First-principles data

Formula & Space group & Case & observed & Functional & Remark & Result \\
\hline
rhombohedral InSbS$_2$ & R3m & +1.5% biaxial strain in the (0001) plane & - & r2SCAN-L & - & calculated E$_{gap}$ 0.69 eV \\
triclinic C$_7$H$_3$ClN$_2$O$_2$ & P-1 & at 6 GPa & - & r2SCAN+D3(BJ) & doubtful & hole effective mass (harmonic mean over directions) 3.218 mₑ \\
PtNi7Si8 & Cm & - & - & revTPSS & - & N(E) within ~0.4 eV of E$_F$ 0.290 states/eV per atom \\
tetragonal bismuth oxyselenide & I4/mmm & - & volume = 18.49 Å³/atom (diffraction) & r2SCAN meta-GGA & - & cell volume per atom 18.7 Å3/atom \\
cubic PuPt & Pm-3m & - & PuPt (CrB type, Cmcm): saturation moment per atom = 0.1 μB (approximate, magnetization) & HSE06 hybrid DFT & - & magnetization M 2.81 μB/atom \\
Cu3Au-type PtCu$_3$ & - & +1.5% uniaxial strain along [110] & - & rVV10 & - & N(E) within ~0.2 eV of E$_F$ 0.463 states/eV per atom; energy difference ΔE with respect to the unstrained lattice 1.219 meV per atom; σ$_{uniaxial}$ (tensile > 0) 1.930 GPa \\
tetragonal AgTl$_5$ & P4/mmm & - & - & PET-OMAD-S (machine-learned potential) & - & cell volume per atom 26.2 Å3/atom \\
CrCo3S6 & R-3 & - & - & DFT (PBEsol) & - & mass density 4.964 g/cc; average nearest-neighbour interatomic distance 2.223 Å; unit cell dimension a 5.765 Å; c 14.68 Å; average Co-site bond length (6 nearest neighbors) 2.238 Å \\
trigonal Pb$_2$TeSe$_6$ & P-31m & - & - & r2SCAN+D3(BJ) & - & E$_f$ -0.09 eV/atom \\
Al2CuInO5 & P3m1 & - & - & revTPSS & - & magnetization M 0.02 μB/atom \\
Cu9In2Ge & P4/mmm & -1% biaxial strain in the (110) plane & - & HSE06 hybrid DFT & - & N(E) within ~0.4 eV of E$_F$ 0.253 states/eV per atom; energy difference ΔE with respect to the unstrained lattice 1.720 meV per atom; mean in-plane stress σ$_∥$ (positive = tensile) -2.037 GPa \\
tetragonal Pd$_2$Ni$_2$GeSi & P4mm & - & - & PET-OMat-S (machine-learned potential) & - & E$_f$ -0.56 eV/atom \\
orthorhombic Ta$_2$P & Pnma & - & - & DFT (PBEsol) & - & cell volume per atom 15.5 Å3/atom \\
Mg4ZnHgAs4 & P3m1 & -3% uniaxial strain along [0001] & - & TASK & - & median energy of optical excitations 4.602 eV \\
monoclinic C$_8$H$_{28}$F$_{10}$N$_4$O$_2$Ti$_2$ & P2$_1$/c & - & - & DFT (PBEsol) & not the ground state & magnetization M 0.04 μB/atom \\
tetragonal Fe$_2$Co$_5$Ni & I4/mmm & -3% uniaxial strain along [001], other dimensions held & - & HSE06 hybrid DFT & doubtful: the cells may be in different spin or electronic states, so their differences needn't come from the stated change & N(E) within ~0.2 eV of E$_F$ 0.402 states/eV per atom; spin polarization near the Fermi level -47.78 %; largest atomic spin magnetic moment 3.136 μB \\
trigonal Cd$_7$Sn$_2$ & P-31m & - & - & r2SCAN-L & - & calculated E$_{gap}$ 0.00 eV \\
rhombohedral CaSn$_2$Bi$_2$ & R-3m & - & - & HSE06 hybrid DFT & - & cell volume per atom 32.5 Å3/atom \\
rhombohedral Al$_4$PSb$_3$ & R3m & - & - & PBEsol0 & - & calculated lowest direct bandgap 1.523 eV \\
trigonal TiSnS$_2$Te$_2$ & P-3m1 & - & - & DFT-LDA & doubtful: it relaxed to a cell whose proportions differ from the given one's by over 8% & calculated E$_{gap}$ 0.00 eV \\
monoclinic Cr$_5$NiTe$_8$ & P2/m & - & - & HSE06 hybrid DFT & doubtful & largest atomic spin magnetic moment 3.660 μB \\
tetragonal Na$_2$Lu$_2$SbCl$_5$ & I4/mmm & at 1 GPa & - & r2SCAN+D3(BJ) & - & cell volume per atom 26.9 Å3/atom \\
triclinic In$_2$GaAl$_2$BAs$_6$ & P1 & Cm order with 50% unlike pairs & - & r2SCAN meta-GGA & - & unit cell dimension a 3.998 Å; lattice constant b 6.993 Å; c 10.55 Å; mass density 4.929 g/cc; average nearest-neighbour interatomic distance 2.368 Å \\
rhombohedral In$_4$Al$_3$Sb$_7$ & R3m & R3m order with 43% unlike pairs & - & r2SCAN meta-GGA & - & total energy minus that of the R3m configuration in which 29% of pairs are unlike -0.853 meV per atom \\